Within HSE, La2Lu2PSbBi2 (P2/m) is found to have an average volume per atom of 30.6 Å³/atom.
Within CAM-B3LYP, In2GaAsPSb (P1) is found to have an average volume per atom of 27.4 Å³/atom.
TaRhCoZn (I-4m2) was studied in r2SCAN-L, where its average volume per atom equals 13.8 Å³/atom.
Within r2SCAN+D3(BJ), C2HgN2S2 (C2/m) (at 2 GPa) is found to have an average volume per atom of 17.7 Å³/atom. As measured, C2HgN2S2 (C2/m) at ambient pressure has a volume of 20.12 Å³/atom (diffraction).
Within PET-OMAD-S (machine-learned potential), KSnH (Ama2) is found to have an average volume per atom of 26.6 Å³/atom.
V6PtAl (Pm-3) was studied in HSE, where its average volume per atom equals 13.4 Å³/atom.
Ta3NbMo3Pt (Pmmm) was studied in MACE-MPA-0 (machine-learned potential), where its average volume per atom equals 16.9 Å³/atom.
Ba4MgAl (P4/mmm) was studied in HSE, where its average volume per atom equals 48.0 Å³/atom.
Co2AlSi2 (P-3m1) ((0001) biaxial strain, ε = +1%) was studied in MS-PBEl, where its average volume per atom equals 12.3 Å³/atom.
Within r²SCAN, Hf4SnC2As (P-6m2) is found to have an average volume per atom of 16.6 Å³/atom.
Sn2GePb5 (Cmm2) ((001) biaxial strain, ε = +1%) was studied in r²SCAN, where its average volume per atom equals 38.0 Å³/atom.
CsKLi2ZrSe4 (P2) was studied in vdW-DF2, where its average volume per atom equals 32.9 Å³/atom.